First-principles data

orthorhombic Ga1 Ge1 Rh1 Yb1 (space group Pnma)
functional: r2SCAN
ΔHf: -0.8 eV/atom

antiferrodistortive strontium titanate
functional: r2SCAN
ε∞ (r2SCAN): 5.63
experimental value: SrTiO3 (cubic perovskite, Pm-3m): electronic permittivity 5.1 (single crystal, ellipsometry)

HfTiAl2 (space group I4/mmm), (110) surface
functional: r2SCAN
surface energy per unit area: 2.0 J/m2

tetragonal Al2 Be1 Co3(103) surface (space group P4/mmm), no spin
functional: r2SCAN
electron work function: 4.9 eV

tetragonal Ca1 Sb1 Sc1 (space group P4/nmm)
functional: r2SCAN+rVV10
remark: the magnetic order is undecided
largest atomic magnetic moment: 0.42 μB
Js: 0.00 T
magnitude of the spin polarisation of the Fermi-level density of states: 0.00 %
FM stabilisation energy against the most favourable competing order: -1.7 meV per magnetic atom

TiBeSi (space group Pnma), (010) surface
functional: r2SCAN
surface energy per unit area: 2.3 J/m2

rhombohedral Co1 Cs1 P2 S2 Zr3 (space group R-3m)
functional: PBEsol
atomic volume: 19 Å³/atom

tetragonal As2 Fe1 Ga1 O8 (space group I-4), neutral O vacancy defect, O-rich
functional: r2SCAN+U
formation enthalpy: 2.7 eV

Ta8W6Mo2PtC8N7 (space group P-6m2)
functional: PBEsol, for its lowest face
surface formation energy per unit area: 2.61 J/m2
electron work function: 4.84 eV

cubic O1 Os2 Sn1 Ti3(100) surface (space group Fd-3m)
functional: r2SCAN
surface energy per unit area: 1.8 J/m2

orthorhombic B3 F1 N2 O1 (space group Pnma)
functional: r2SCAN+rVV10
incompressibility: 62 GPa

triclinic Ir1 K7 O24 Sm1 Ta7 (space group P1)
functional: r2SCANh
remark: 4f moments left out; the magnetic order is undecided
largest atomic magnetic moment: 0.93 μB
Js: 0.04 T
FM stabilisation energy against the most favourable competing order: 0.0 meV per magnetic atom

orthorhombic Ca5 Mg1 O8 Sn1 (space group Immm)
functional: HSE06
calculated minimum direct energy gap: 4.96 eV
theoretical density: 3.79 g/cc
formation energy ΔEcp relative to the most competing phases: 57 meV per atom

Ag3S (space group P-31m)
functional: r2SCAN+rVV10
elastic shear modulus: 14 GPa
tensile modulus: 39 GPa

orthorhombic Mg1 O4 Si1 Zn1 (space group I212121)
functional: r2SCAN
calculated VBM–CBM gap: 4.1 eV

rhombohedral silver aluminum sulfide (AgAlS2) (space group R-3m)
functional: HSE06
calculated minimum direct energy gap: 3.15 eV
experimental value: AgAlS2 (I-42d): band gap 3.13 eV (single crystal, room-temperature gap)

triclinic Ag1 Bi15 F32 O8 (space group P1)
functional: r2SCAN+rVV10
elastic shear modulus: 29 GPa
tensile modulus: 75 GPa

Mn2Co3Ge (space group P-3m1)
functional: r2SCAN
largest atomic magnetic moment: 3.18 μB
Js: 1.53 T
magnitude of the spin polarisation of the Fermi-level density of states: 89 %
FM stabilisation energy against the most favourable competing order: 55 meV per magnetic atom

triclinic Mn8 O29 Sr16 (space group P1)
functional: r2SCAN+U
theoretical density: 5.23 g/cc
formation energy ΔEcp relative to the most competing phases: -5 meV per atom

willemite-type zinc germanate
functional: r2SCAN+rVV10, averaged at 300 K
average hole effective mass: 5.61 m_e

orthorhombic tin dioxide (SnO2) (space group Pbca)
functional: HSE06
calculated minimum direct energy gap: 3.16 eV
calculated E_gap with SO coupling: 3.16 eV
theoretical density: 6.64 g/cc
formation energy ΔEcp relative to the most competing phases: 55 meV per atom
experimental value: SnO2 (cassiterite, P42/mnm): density 6.95 g/cm³ (single crystal); SnO2 (rutile, P42/mnm): band gap 3.59 eV (direct forbidden), band gap 3.5 eV

monoclinic ordered AgAu2In1.5Ga1.5O6 (space group C2/m)
functional: HSE06
atomic volume: 13 Å³/atom

β-HfNBr (space group R-3m)
functional: HSE06
calculated minimum direct energy gap: 3.47 eV

rhombohedral O6 Pb3 Sn1 (space group R3)
functional: r2SCAN
elastic shear modulus: 50 GPa
tensile modulus: 131 GPa